DFT results

Calculations on Ga4Hf3Te8 (space group R-3m) with HSE06 yield a density of 6.99 g/cm³ and an energy above competing phases of 193 meV/atom.
Calculations on the (01-18) surface of Ge2TeI2 (space group R-3m) with r2SCAN yield a surface energy of 0.1 J/m².
Calculations on Hf4CN3 (space group I4/mmm) with r2SCAN yield a density of 13.49 g/cm³, an energy above competing phases of 4 meV/atom, a cohesive energy of 7.67 eV/atom and a states at Fermi level of 0.24 per eV per atom.
Calculations on MgSi10N14 (space group P21/m) with r2SCAN yield a formation energy of -1.2 eV per atom.
With r2SCAN+rVV10, we obtain for BaLaThCu3Sb4 (space group Cc) a density of 8.05 g/cm³, an energy above competing phases of 28 meV/atom and a cohesive energy of 4.46 eV/atom.
With r2SCAN, we obtain for Ti5V2MnFe16Si8 (space group I4/mmm) a magnetic moment of 0.2 μB per atom.
Calculations on WMoO4 (space group I41md) (temperature: 300) with Boltzmann equation in r2SCAN+U (remark: without scattering by spins) yield a mean lattice thermal conductivity in r2SCAN+U at 300 K of 26.9 W/(m K), a lattice thermal conductivity in its worst direction at 300 K by the Boltzmann equation in r2SCAN+U of 25.42 W/(m K) and a ratio of the best direction's lattice thermal conductivity to the worst's at 300 K by the Boltzmann equation in r2SCAN+U of 1.18.
With r2SCAN, we obtain for CaNd6Sc7Te14 (space group R-3) (wavelength: 633, thickness: 10) a least plasma energy over polarisations of 2.24 eV, a ratio of the second-greatest to the greatest of the three principal plasma energies of 0.88, a reflectance at 633 nm of 25 %, a plasmonic quality −ε1/ε2 at 633 nm of 0.06, a lightness L* of 45 and a redness a* of 21.
Calculations on NaTaO2 (space group P63/mmc) (temperature: 300) with Boltzmann equation in r2SCAN yield a mean lattice thermal conductivity in r2SCAN at 300 K of 46.3 W/(m K), a lattice thermal conductivity in its worst direction at 300 K by the Boltzmann equation in r2SCAN of 7.11 W/(m K), a ratio of the best direction's lattice thermal conductivity to the worst's at 300 K by the Boltzmann equation in r2SCAN of 9.27, a mean width of the phonons, as a share of their frequency, at 300 K by the Boltzmann equation in r2SCAN of 0.90 % and a share of the lattice thermal conductivity that is tunnelling between modes at 300 K by the Boltzmann equation in r2SCAN of 0.00 %.
With r2SCAN, we obtain for NaCa3Y4Ir16 (space group P-43m) a formation energy of -0.7 eV per atom.
Calculations on Ba2SrAu2Al2O5 (space group P1) with Boltzmann equation in r2SCAN yield a mean width of the phonons, as a share of their frequency, in r2SCAN at 300 K of 8.2 %.
With r2SCAN, we obtain for Ba3Ga2N4 (space group Pnna) a volume of 18 Å³ per atom. Experimentally, Ba3Ga2N4 (Pnna) has a volume of 18.23 Å³/atom (diffraction).